According to DFT (LDA), LiPdGaF6 in #163 (remark: doubtful: it includes the strain energy of another functional's geometry) has a formation enthalpy of -2.33 eV atom⁻¹.
According to SevenNet-0 (machine-learned potential), Sr2PbSnO6 in I4/m has an atomic volume of 14.6 A^3/atom.
According to HSE06@PBE, Ge3Cl8 in #14 (uniaxial strain ∥ [010]: +1.6%, transverse dimensions constant) has a calculated band-gap energy of 2.43 eV.
According to DFT-PBE, TaVO5 in #12 (biaxial ε∥ = +2%, (001) plane) has a strain energy of 6.744 meV atom⁻¹ and a ⟨σ∥⟩ (tension positive) of 3.497 GPa.
At the DFT-PBEsol level, CaZn2BiSb in #47 (remark: without LO-TO splitting) shows a highest-frequency Γ mode without LO–TO splitting of 269 cm^-1.
According to DFT-PBEsol, Ga3AlP2As2 in Pmm2 (+1% uniaxial strain along [001]) has a calculated smallest direct gap of 1.025 eV.
According to EAM (force field), Co2AgCu2 in #12 (+2% uniaxial deformation along [001]) has an atomic volume of 12.9 A^3/atom.
According to PET-MAD-S 1.6 (machine-learned potential), omeiite (OsAs2) in Pnnm has an atomic volume of 17.2 A^3/atom. Experimentally, it has a volume of 16.66 Å³/atom (298 K, diffraction).
According to PET-MAD-S 1.6 (machine-learned potential), BaSb2 in #11 (-3% uniaxial deformation along [010]) has an atomic volume of 35.8 A^3/atom.
According to DFT-PBEsol, TlAlAs2 in #123 has a formation enthalpy of 0.05 eV atom⁻¹.
At the r2SCAN+rVV10 level, B2NP in #187 (at 3 GPa) shows a lattice parameter a of 2.897 angstrom, a c lattice constant of 6.687 angstrom, a density of 2.276 g/cm3, a nearest-neighbor distance averaged over all atoms of 1.672 angstrom, a shortest N–X distance (X in the first shell) of 1.672 angstrom and a maximum first-shell N–neighbour separation r_max of 1.672 angstrom.
At the DFT-r2SCAN level, Ag2CuSn in #31 (biaxial ε∥ = -0.5%, (001) plane) shows a lattice parameter a of 4.619 angstrom, a lattice parameter b of 4.983 angstrom, a c lattice constant of 5.988 angstrom, a density of 9.591 g/cm3, a nearest-neighbor distance averaged over all atoms of 2.821 angstrom and a shortest Ag–X distance (X in the first shell) of 2.813 angstrom.
According to DFT-PBEsol, BaSrTi2O6 in #225 (biaxial ε∥ = -2.4%, (001) plane) has an atomic volume of 11.8 A^3/atom.
According to DFT-r2SCAN, an ultrathin sheet of CaI2 has a nearest-neighbor distance averaged over all atoms of 3.152 angstrom, a height difference Δz between the highest and lowest atoms of 3.530 angstrom, a lattice parameter a of 4.523 angstrom and a mean distance between the calcium site and the 6 closest atoms of 3.152 angstrom.
At the PBEsol+D3(BJ) level, AuAlAsCl in #160 shows a lowest optical phonon frequency at Γ (imaginary shown as negative) of -41.90 cm^-1.
According to r2SCAN+rVV10, SnPBr in #156 has a formation enthalpy of -0.30 eV atom⁻¹.
According to LAK, TiTaO4 in #65 has a density of electronic states g(E) within roughly 0.2 eV on either side of the Fermi level of 0.431 states/eV per atom, a spin polarization near EF of 76.86 % and a maximum atom-resolved spin moment of 0.526 μB.
According to DFT-PBE, TaNbV3Mn in #160 has a lattice parameter a of 5.043 angstrom, a c lattice constant of 12.00 angstrom, a density of 9.081 g/cm3, a nearest-neighbor distance averaged over all atoms of 2.610 angstrom, a shortest Nb–X distance (X in the first shell) of 2.887 angstrom and a maximum first-shell Nb–neighbour separation r_max of 3.074 angstrom.
At the LAK level, WMo2N3 in #12 (C2/m configuration, 33% heteroatomic pairs) shows a density of electronic states g(E) within roughly 0.4 eV on either side of the Fermi level of 0.440 states/eV per atom.
According to r2SCAN+D4, BiSbSTe2 in #160 (biaxial ε∥ = +1%, (0001) plane) has an electron effective mass m* of 0.27 m0.
According to DFT-PBE, SiO2 in #5 (at 10 GPa) has a calculated band-gap energy of 5.67 eV. Experimentally, SiO2 (amorphous, fused silica) at ambient pressure has a band gap of 9.0 eV (298 K).
At the DFT-PBEsol level, MnCoNi2 in #47 (-0.5% uniaxial deformation along [001]) shows a net magnetic moment μ of 0.00 μ_B/atom.
At the DFT-PBE level, Sr2PbHfO6 in Pmm2 shows a formation enthalpy of -2.47 eV atom⁻¹.
At the rev-vdW-DF2 level, Ta2O5 in #59 (biaxial ε∥ = -1.5%, (100) plane) shows a hole eff. mass (directional harmonic avg.) of 2.058 m0.